Computed values

Task: estimate the PBE result for a (110) slab of CNV2 (P4/mmm) (4.1 Å thin film).
Answer: surface energy 1.17 J/m2

Task: estimate the PBE result for Al6NP5 (P31m).
Answer: lattice constant a 6.495 Å and lattice constant c 6.133 Å

Q: What does rVV10 give for FeMnSSe (Pmm2) (remark: doubtful)?
A: The formation energy is -0.40 eV/atom.

Task: estimate the PBEsol result for a neutral O vacancy in rhombohedral AlLaO3 (R-3c) (40-atom cell).
Answer: calculated widest gap near the Fermi level 2.176 eV and calculated gap between filled and empty levels 1.463 eV
Experiment gives undoped AlLaO3 (perovskite, R-3c) a band gap of 5.6 eV.

Task: estimate the PBE result for a (100) slab of ordered Si1.5Ge0.5C (I-4m2) (4.9 Å thin film).
Answer: density of states within about 0.2 eV of the Fermi level 0.340 states/eV per atom

Task: estimate the r2SCAN+D3(BJ) result for a two-dimensional (2D) nanosheet of ordered WSe1.5S0.5 (Cm) (thickness of 2 layers).
Answer: electron effective mass 0.43 m_e

Q: What does HSE06@PBE give for GeN4Si2 (I-42d)?
A: The calculated band gap is 4.58 eV.

Task: estimate the PET-MAD-S 1.6+D3(BJ) (machine-learned potential) result for ordered Ga0.25Al0.75P0.75As0.25 (R3m).
Answer: volume 20.7 Å³/atom

Task: estimate the PBE result for a (100) slab of LaSi (lanthanum monosilicide) (Cmcm) (11.5 Å thin film).
Answer: mean distance to the nearest neighbour 2.778 Å, distance between the film's outermost nuclei 8.964 Å and shortest distance between two atoms 2.402 Å

Q: What does PBEsol give for karrooite (magnesium dititanate) (Cmcm) (remark: doubtful: it includes the strain energy of another functional's geometry)?
A: The formation energy is -3.09 eV/atom.
When MgTi2O5 (Cmcm) is measured, the formation enthalpy is -2509 kJ/mol (298 K, NIST-JANAF thermochemical tables).

Q: What does PBEsol give for a (001) slab of Ag (silver) (Fm-3m) (10.3 Å thin film)?
A: The mean distance to the nearest neighbour is 2.844 Å, the distance between the film's outermost nuclei is 8.033 Å and the shortest distance between two atoms is 2.838 Å.

Q: What does PBEsol give for CNTi2 (C2/m)?
A: The formation energy is -1.46 eV/atom.

Q: What does PW91 give for the (010) surface of HfZrSi2 (P21/m) (7.6 Å film) (remark: doubtful: it includes the strain energy of another functional's geometry)?
A: The surface energy is 1.85 J/m2.

Q: What does PBE give for the (110) surface of B2 CoFe (Pm-3m) (10.0 Å film)?
A: The surface energy is 2.29 J/m2.

Task: estimate the PBE result for the (110) surface of MoNiSi (F-43m) (7.9 Å film).
Answer: surface energy 1.71 J/m2

Task: estimate the PBE result for MgNi2O4 (I41/a).
Answer: formation energy -1.34 eV/atom

Q: What does WC give for Ag3Sb (Pmm2) (under -0.5% of biaxial strain in the (001) plane)?
A: The density of states within about 0.4 eV of the Fermi level is 0.282 states/eV per atom.

Task: estimate the PBEsol result for a (11-20) slab of CGeSi2 (P3m1) (8.6 Å thin film).
Answer: mean distance to the nearest neighbour 2.009 Å, distance between the film's outermost nuclei 8.334 Å and shortest distance between two atoms 1.825 Å

Q: What does PBE+D3 give for a (11-20) slab of ordered Hg0.5Zn0.5O (P3m1) (5.0 Å thin film)?
A: The calculated smallest direct gap is 1.708 eV.

Task: estimate the PBEsol result for a Si dopant on an As site (Si_As) (next to 4 Nb and 2 Ta) in ordered Ta0.25Nb0.75As0.5P0.5 (Pmm2) (25% Si substitution) (remark: doubtful).
Answer: density of states within about 0.4 eV of the Fermi level 0.339 states/eV per atom

Task: estimate the PBE result for AlCdInO4 (R3m) (remark: doubtful).
Answer: static dielectric constant 10.9

Task: estimate the PBE result for Ga2Al3As2P3 (Cm).
Answer: formation energy -0.49 eV/atom

Task: estimate the PBEsol result for GeSi7 (Pm).
Answer: calculated band gap 0.20 eV

Task: estimate the PBEsol result for a neutral As-on-P antisite (As_P) in ordered NiP0.5As0.5 (C2/m) (relative to the pure elements, supercell of 32 atoms).
Answer: formation energy 0.43 eV